Computed values

With PET-MAD-S 1.6 (machine-learned potential), we obtain for CuSnAs (P63mc) an atomic volume of 23 Å^3/atom. Calculations on Ti2Ge (I4/mcm, No. 140) with r2SCAN+SOC yield an atomic volume of 16 Å^3/atom. Calculations on AlBP2 (P3m1) (-2% uniaxial strain along [11-20]) with r2SCAN meta-GGA yield an atomic volume of 16 Å^3/atom. With HSE06 hybrid DFT, we obtain for γ-TiCu (P4/nmm, No. 129) (under biaxial strain of -2.4% in the (100) plane) an atomic volume of 14 Å^3/atom. In experiments on unstrained TiCu (P4/nmm), the volume is 14.22 Å³/atom (diffraction). With MACE-MPA-0 (machine-learned potential), we obtain for Zr2FeZn3 (R-3m, No. 166) an atomic volume of 16 Å^3/atom. Calculations on 4H-SiC (under biaxial strain of +3% in the (10-10) plane) with GFN1-xTB (tight binding) yield an atomic volume of 12 Å^3/atom. Measurements on unstrained SiC (R3m) find a volume of 10.33 Å³/atom (diffraction). Calculations on α-TiPd with GGA-PBEsol yield an atomic volume of 15 Å^3/atom. When TiPd (Pm-3m) is measured, the volume is 16.08 Å³/atom (diffraction). Calculations on Pb2AlNbO6 (Pmm2, No. 25) with GGA-PBEsol yield an atomic volume of 12 Å^3/atom. Calculations on PbHg5S2Te4 (P3m1) with r2SCAN+rVV10 yield an atomic volume of 33 Å^3/atom. Calculations on LaNi2P2 (I4/mmm) (-1% biaxial strain in the (001) plane) with r2SCAN+SOC yield an atomic volume of 16 Å^3/atom. Experiment gives unstrained LaNi2P2 (I4/mmm) a volume of 15.47 Å³/atom (diffraction). Calculations on Na3BiSe4 (Cmmm, No. 65) with PET-OMAD-S (machine-learned potential) yield an atomic volume of 25 Å^3/atom. With HSE06 hybrid DFT, we obtain for Sc2HfCu (P4/mmm, No. 123) (uniaxial strain ∥ [001]: -1%) an atomic volume of 20 Å^3/atom.